DFT results

| compound | symmetry | case | theory | remark | enthalpy of formation [eV per atom] | experiment |
|---|---|---|---|---|---|---|
| ordered MoSe₁.₅Te₀.₅ | - | freestanding sheet | rSCAN | doubtful: it includes the strain energy of another functional's geometry | -0.63 | - |
| Pb2Ge2SSe7 | Cm | - | vdW-DF-cx | - | -0.24 | - |
| trigonal ordered GeS₁.₅Se₀.₅ | P3m1 | - | rVV10 | - | -0.24 | - |
| monoclinic ordered In₀.₅Al₁.₅O₃ | Cm | - | MACE-MPA-0+D3(BJ) (machine-learned potential) | - | -2.62 | - |
| trigonal ordered Sn₀.₅Si₀.₅C | P3m1 | - | DFT-PBE | - | 0.42 | - |
| orthorhombic Cd₂Be₂S₃Se | Pmm2 | - | MS2 | doubtful: it includes the strain energy of another functional's geometry | -0.77 | - |
| tetragonal Tl₂Te₅ | I4/m | - | PET-OMat-S (machine-learned potential) | - | -0.05 | - |
| trigonal MoRu₂Co₃ | P3m1 | - | MACE-MPA-0 (machine-learned potential) | - | 0.16 | - |
| monoclinic Li₂TaNbO₆ | C2 | - | DFT-r2SCAN | - | -2.85 | - |
| Co3Ag2Cu | P3m1 | - | MACE-MPA-0 (machine-learned potential) | - | 0.27 | - |
| 4H-SiC | P6₃mc | - | TPSS | doubtful: it includes the strain energy of another functional's geometry | -0.37 | formation enthalpy -66.6 kJ/mol (4H) |
| tetragonal Ba₄HfSnPb₂O₁₂ | P4/mmm | - | MACE-MPA-0 (machine-learned potential) | - | -2.38 | - |
| tetragonal Cu₃Bi₃Sn₂ | P4mm | - | DFT-PBE | - | 0.21 | - |
| orthorhombic Ag₂CoSnS₄ | Fmm2 | - | DFT-PBEsol | - | -0.22 | - |
| Sc2Co2N3Cl3 | P-6m2 | - | DFT-PBE | not the ground state | -0.57 | - |
| rhombohedral TiAl₂NbCo₈ | R3m | - | DFT (LDA) | doubtful: it includes the strain energy of another functional's geometry | -0.30 | - |
| trigonal AuCuI₂ | P3m1 | - | WC | - | -0.05 | - |
| tetragonal TiVO₄ | I4̄m2 | started as F222 | SCAN | doubtful: it includes the strain energy of another functional's geometry | -3.01 | - |
| hexagonal Sb₂Si₃O₉ | P6₃/m | - | MACE-MPA-0+D3(BJ) (machine-learned potential) | - | -2.48 | - |
| rock-salt VN | Fm-3m | - | DFT-PBE | - | -1.24 | formation enthalpy -217.1 kJ/mol (fcc) |
| orthorhombic ScNbO₄ | Cmmm | - | DFT-r2SCAN | - | -3.35 | - |
| hexagonal WC | P6₃mc | - | SCAN | doubtful: it includes the strain energy of another functional's geometry | 0.55 | WC (P-6m2): formation enthalpy -40.1 kJ/mol (at 298 K, by combustion calorimetry) |
| rhombohedral ordered RuGe₀.₂₅Si₀.₇₅ | R3 | - | DFT-PBE | - | -0.53 | - |
| monoclinic ordered TiSi₀.₇₅Ge₀.₂₅ | P2/m | - | PET-OMat-S (machine-learned potential) | - | -0.52 | - |